{"compound": "Th2O2Te", "space_group": "I4/mmm", "method": "r2SCAN meta-GGA", "cell volume per atom [A^3/atom]": 20.8}
{"compound": "B2 MgTl", "method": "r2SCAN meta-GGA", "cell volume per atom [A^3/atom]": 23.9, "lab value": "volume = 23.88 Å³/atom (diffraction)"}
{"compound": "Ir6P", "space_group": "P4/mmm", "method": "DFT (PBE)", "cell volume per atom [A^3/atom]": 14.6}
{"compound": "CaSn₃", "space_group": "Pm3̄m, cubic", "method": "DFT (PBE)", "cell volume per atom [A^3/atom]": 27.2, "lab value": "volume = 26.49 Å³/atom (diffraction)"}
{"compound": "cubic antiperovskite Ca₃SiO", "method": "r²SCAN+rVV10", "cell volume per atom [A^3/atom]": 20.5, "lab value": "Ca3SiO (Pnma): volume = 20.98 Å³/atom (diffraction)"}
{"compound": "Ag₂TaSbO₆", "space_group": "R3̄, rhombohedral", "method": "r²SCAN+rVV10", "cell volume per atom [A^3/atom]": 11.8}
{"compound": "zinc antimonate", "space_group": "P4₂/mnm, tetragonal", "method": "r²SCAN+rVV10", "cell volume per atom [A^3/atom]": 11.2, "lab value": "volume = 11.19 Å³/atom (diffraction)"}
{"compound": "niobium dioxide fluoride", "space_group": "Amm2, orthorhombic", "method": "r²SCAN+D4", "cell volume per atom [A^3/atom]": 15.4}
{"compound": "OsTeS", "space_group": "P2₁3, cubic", "method": "r²SCAN+rVV10", "cell volume per atom [A^3/atom]": 18.3}
{"compound": "Ca₂La₇In₃N₃", "space_group": "Cmmm, orthorhombic", "method": "DFT (PBE)", "cell volume per atom [A^3/atom]": 26.7}
{"compound": "ZrOsGe", "space_group": "Pnma, orthorhombic", "method": "r2SCAN meta-GGA", "cell volume per atom [A^3/atom]": 16.9}
{"compound": "Ba2NiThO6", "space_group": "Fm-3m", "method": "r²SCAN+U", "cell volume per atom [A^3/atom]": 14.4}